Computed values

Calculations on a neutral Rb vacancy in RbAuSe (Cmcm, no. 63) (referenced to the elemental phases, 24 atoms per supercell, biaxial ε_∥ = +1.6% in (100)) with SCAN (remark: doubtful: it includes the strain energy of another functional's geometry) yield a formation energy of 3.07 eV.
Calculations on ZnCd3TeSe2S (Cm, no. 8) with r²SCAN yield a hole mass (harmonic mean over directions) of 0.265 m_e and an energy of mixing from Zn4TeSe2S and Cd4TeSe2S in the P-42m structure of 8.362 meV/atom.
Calculations on the (1 1 0) surface of Ta2W2Mo (I4mm, no. 107) (thickness t = 9.1 Å) with EAM (force field) yield a surface energy of 2.22 J/m2.
Calculations on a neutral O interstitial in InGaZnO4 (Imma) (28-atom cell, from the pure elements) with GGA-PBEsol yield a formation energy of 1.72 eV.
Calculations on a neutral Cr vacancy in chromium tantalate (Cmmm, no. 65) (24-atom supercell at -3% (001) epitaxial strain ({001} in tetragonal indexing), pure-element chemical potentials) with GGA-PBE yield a formation energy of 4.74 eV.
Experiment gives InSb (F-43m) a volume of 33.98 Å³/atom (diffraction). Calculations on zinc-blende indium antimonide with SevenNet-0 (machine-learned potential) yield a volume of 36.5 Å³/atom.
With SevenNet-0 (machine-learned potential), we obtain for a Sn-on-As substitution (site 3 of 4) in ordered GaP0.2As0.8 (Cm, no. 8) (sublattice concentration 1/12) a substitution energy of 1.03 eV.
Calculations on the (11-20) surface of ordered In0.5Al0.5Sb (R3m, no. 160) (thickness t = 8.9 Å) with LDA yield a surface energy of 0.58 J/m2.